When unstrained Cu2GeS3 (Cc) is measured, the band gap is 1.65 eV (powder, 295 K, quantum-efficiency edge). Calculations on monoclinic Cu2GeS3 ((001) plane strained biaxially by -1.5%) with r²SCAN+D3(BJ)-ATM yield a theoretical Eg of 0.5 eV.

Calculations on SrCaYAgSe4 in #10 (+1.6% (001) biaxial strain, out-of-plane dimension fixed) with HSE06 yield a theoretical Eg of 1.9 eV.

Calculations on Si2SnGe in Fmm2 with HSE12s yield a theoretical Eg of 0.3 eV.

Calculations on Ag2InGaTe4 in #82 (at 2 GPa) with HSE06 yield a lowest Γ-point phonon frequency excluding acoustic modes (imaginary reported as negative) of 27.40 cm⁻¹.

With PET-MAD-S 1.6 (machine-learned potential), we obtain for Mg4ZnO5 in #87 ((100) plane strained biaxially by +1.5%) a mean atomic volume of 10 Å^3/atom.

Calculations on YInH6 in #166 with PET-MAD-S 1.6 (machine-learned potential) yield a Voigt–Reuss–Hill shear modulus of 31.15 GPa, a Hill-averaged Young's modulus of 78.92 GPa, an elastic constant C11 of 119.3 GPa, an elastic constant C12 of 26.66 GPa, an elastic constant C13 of 22.26 GPa and an elastic constant C33 of 126.9 GPa.

Calculations on Na2LiRhCl6 in #146 (+0.8% [0001] uniaxial strain) with r2SCAN yield an E(ε) − E(0) of 0.095 meV atom⁻¹ and a uniaxial stress (+ tensile, − compressive) of 0.162 GPa.

With r²SCAN+D3(BJ)+SOC, we obtain for Ba2Sr2InGa3Al4 in I4mm (remark: doubtful: it includes the strain energy of another functional's geometry) an excess enthalpy over a mechanical mixture of P4mm BaSrGa2Al2 and P4mm BaSrIn2Al2 of 5.560 meV atom⁻¹.

Calculations on CdSiTeO6 in P312 with SevenNet-l3i5 (machine-learned potential) yield a lowest Γ-point phonon frequency excluding acoustic modes (imaginary reported as negative) of 116.4 cm⁻¹.

With rev-vdW-DF2, we obtain for AuAlS2 in #49 a ΔEf of -0.8 eV atom⁻¹.

With r2SCAN, we obtain for K2HfTeO6 in Fm-3m a mean atomic volume of 13 Å^3/atom.

With r²SCAN+SOC, we obtain for IrB in #71 a mean atomic volume of 11 Å^3/atom.